DFT results

With CHGNet 0.3.0 (machine-learned potential), we obtain for cubic GaSn<sub>3</sub> (Fm-3m) (at a pressure of 1.5 GPa) a cell volume per atom of 24.8 Å³/atom.
With DFT (PBEsol), we obtain for Ca2In (Pnma) (-1% biaxial strain in the (001) plane) a cell volume per atom of 30.4 Å³/atom. As measured, unstrained Ca2In (Pnma) has a volume of 32.53 Å³/atom (diffraction).
Calculations on trigonal InBNP (P3m1) with SCAN yield a cell volume per atom of 13.8 Å³/atom.
With DFT (PBE), we obtain for trigonal ordered In<sub>0.5</sub>Ga<sub>0.5</sub>Sb (P3m1) (biaxial ε<sub>∥</sub> = +2%, (0001) plane) a cell volume per atom of 34.3 Å³/atom.
With EAM (force field), we obtain for monoclinic TaW<sub>3</sub>Mo<sub>3</sub> (Cm) (biaxial ε<sub>∥</sub> = +1%, (001) plane) a cell volume per atom of 16.3 Å³/atom.
Calculations on orthorhombic MnFeCoNi (Pmm2) with MACE-MPA-0 (machine-learned potential) (remark: not the ground state) yield a cell volume per atom of 11.5 Å³/atom.
Calculations on monoclinic In<sub>5</sub>GaAs<sub>6</sub> (Pm) (biaxial ε<sub>∥</sub> = +1.5%, (010) plane) with DFT (PBE) yield a cell volume per atom of 29.1 Å³/atom.
Calculations on CuAu-ordered GaP<sub>0.5</sub>As<sub>0.5</sub> with GFN1-xTB (tight binding) yield a cell volume per atom of 23.2 Å³/atom.
With DFT (PBEsol), we obtain for Cd3HgTe4 (P3m1) a cell volume per atom of 34.3 Å³/atom.
With DFT (PBE), we obtain for rhombohedral MgAl<sub>2</sub>ZrO<sub>6</sub> (R32) (at a pressure of 6 GPa) a cell volume per atom of 9.4 Å³/atom.
With DFT (PBE), we obtain for SnCSi6 (R3m) (+1.5% biaxial strain in the (0001) plane) a cell volume per atom of 19.5 Å³/atom.
With r²SCAN+rVV10, we obtain for monoclinic Sc<sub>6</sub>AlN<sub>7</sub> (C2/m) a cell volume per atom of 10.9 Å³/atom.
Calculations on CdSiSb2 (P4/mmm) with MACE-MPA-0 (machine-learned potential) yield a cell volume per atom of 24.2 Å³/atom.
Calculations on orthorhombic ordered Hf<sub>0.25</sub>Zr<sub>0.25</sub>Ti<sub>0.5</sub>Se<sub>2</sub> (Pmm2) with DFT (PBEsol) yield a cell volume per atom of 23.4 Å³/atom.
Calculations on orthorhombic YScIn<sub>2</sub>N<sub>4</sub> (Pmmm) (+2% [001] uniaxial strain) with DFT (PBEsol) yield a cell volume per atom of 12.9 Å³/atom.
Calculations on CuCrTe2 (P-4m2) (+1% uniaxial strain along [100]) with DFT-LDA yield a cell volume per atom of 25.7 Å³/atom.
Calculations on MgCdTe2 (P3m1) with PBEsol+D3 yield a cell volume per atom of 32.6 Å³/atom.
With DFT (r2SCAN), we obtain for monoclinic YScInN<sub>3</sub> (C2/m) (C2/m chemical order, 57% hetero-pairs) a cell volume per atom of 13.0 Å³/atom.
Calculations on hcp Mg (P63/mmc) (at 1.5 GPa) with MEAM (force field) yield a cell volume per atom of 22.3 Å³/atom. In experiments on Mg (P63/mmc) at ambient pressure, the volume is 23.24 Å³/atom (diffraction).
Calculations on 15R-silicon carbide with GFN1-xTB (tight binding) yield a cell volume per atom of 11.3 Å³/atom. Experimentally, SiC (P3m1) has a volume of 10.34 Å³/atom (diffraction).
Calculations on rhombohedral ordered Sc<sub>0.5</sub>In<sub>0.5</sub>N (R-3m) (biaxial ε<sub>∥</sub> = +1%, (11-20) plane) with DFT (PBEsol) yield a cell volume per atom of 12.0 Å³/atom.
With MACE-MPA-0 (machine-learned potential), we obtain for Hf3ZrO8 (Amm2) (+1% uniaxial strain along [001]) a cell volume per atom of 11.5 Å³/atom.
Calculations on cubic Cs<sub>2</sub>NaFeF<sub>6</sub> (Fm-3m) with DFT (PBEsol) yield a cell volume per atom of 16.4 Å³/atom. Measurements on it find a volume of 16.68 Å³/atom (diffraction).
With DFT (PBEsol), we obtain for orthorhombic MoRu<sub>2</sub>IrO<sub>8</sub> (Imm2) (at a pressure of 10 GPa) a cell volume per atom of 10.2 Å³/atom.
Calculations on ilmenite sodium bismuthate with DFT (PBEsol) yield a cell volume per atom of 14.5 Å³/atom. Experimentally, it has a volume of 14.30 Å³/atom (diffraction).
With rev-vdW-DF2, we obtain for trigonal TiSn<sub>2</sub>S<sub>3</sub>Se<sub>3</sub> (P3m1) (biaxial ε<sub>∥</sub> = -0.8%, (0001) plane) a cell volume per atom of 23.0 Å³/atom.
Calculations on trigonal Zr<sub>2</sub>InS<sub>3</sub> (P-3m1) (biaxial ε<sub>∥</sub> = +1.6%, (10-10) plane) with DFT (PBE) yield a cell volume per atom of 22.6 Å³/atom.
Calculations on rhombohedral ordered Cd<sub>0.8</sub>Zn<sub>0.2</sub>Se<sub>0.8</sub>Te<sub>0.2</sub> (R3m) (+1% [0001] uniaxial strain) with DFT (PBE) yield a cell volume per atom of 29.9 Å³/atom.
With DFT (PBEsol), we obtain for Si5GeN8 (Pm) a cell volume per atom of 10.9 Å³/atom.
With DFT (PBEsol), we obtain for orthorhombic Na<sub>2</sub>GeO<sub>3</sub> (sodium germanate) (Cmc2<sub>1</sub>) (at a pressure of 5 GPa) a cell volume per atom of 13.0 Å³/atom. As measured, Na2GeO3 (Cmc21) at ambient pressure has a volume of 13.78 Å³/atom (diffraction).
With DFT (PBE), we obtain for α-cesium chloride (biaxial ε<sub>∥</sub> = +0.5%, (001) plane) a cell volume per atom of 37.5 Å³/atom. Measurements on unstrained CsCl (Pm-3m) find a volume of 35.04 Å³/atom (diffraction).
With PET-MAD-S 1.6 (machine-learned potential), we obtain for rhombohedral ordered Cd<sub>0.5</sub>Hg<sub>0.5</sub>Se<sub>0.5</sub>Te<sub>0.5</sub> (R3m) a cell volume per atom of 32.3 Å³/atom.